{"formula": "MoNi3", "sg": "Pmmn", "xc": "DFT (PBEsol)", "calculated band gap [eV]": 0.00}
{"formula": "MnFeNi₂Ge₂ (manganese iron nickel germanide)", "sg": "P-6m2", "case": "(2+2) SL", "xc": "r2SCAN meta-GGA", "calculated band gap [eV]": 0.00}
{"formula": "B₂CTe", "case": "two-dimensional crystal, 180°-twisted bilayer, B-on-Te stacking", "xc": "r2SCAN meta-GGA", "calculated band gap [eV]": 0.00}
{"formula": "SrBaHfZrO₆", "sg": "P4mm", "case": "(1+1) SL", "xc": "SCAN", "calculated band gap [eV]": 3.91}
{"formula": "cubic lanthanum scandate", "xc": "HSEsol", "calculated band gap [eV]": 4.12, "measured": "LaScO3 (Pnma): band gap = 6.0 eV (onset of optical conductivity)"}
{"formula": "BiSbSeTe₂", "case": "two-dimensional crystal, 180°-twisted bilayer, Te-on-Bi stacking", "xc": "HSE06@PBE", "calculated band gap [eV]": 0.75}
{"formula": "MgGeAs₂ (magnesium germanium arsenide)", "sg": "I-42d", "xc": "PBE+D3(BJ)", "calculated band gap [eV]": 0.62}
{"formula": "CaSb₂ (calcium diantimonide)", "sg": "Cmcm", "xc": "DFT (PBEsol)", "calculated band gap [eV]": 0.00, "measured": "CaSb2 (P21/m): band gap = 0 eV (a metal, no gap)"}